Compound, Space group, System, observed, Functional, Remark, Result
BiSb3W2O12, "Cm, #8", -, -, DFT (r2SCAN), doubtful: it includes the strain energy of another functional's geometry, energy of mixing from Bi2WO6 and Sb2WO6 in the C2/m structure 7.897 meV/atom
Fe2P, Pnma, -, "Fe2P (P-62m): band gap = 0 eV (metallic, no gap)", DFT (r2SCAN), doubtful: it relaxed to a cell whose proportions differ from the given one's by over 8%, calculated band gap 0.00 eV
La3Ir7Cu2, "C2/m, #12", "neutral Cu_La center (20-fold site), 36-atom cell", -, DFT (r2SCAN), -, density of states within about 0.4 eV of the Fermi level 0.731 states/eV per atom
La2Y2Ge2O, "I4/mmm, #139", -, -, MACE-MPA-0 (machine-learned potential), -, lowest optical phonon at the zone centre (negative if imaginary) 70.58 cm⁻¹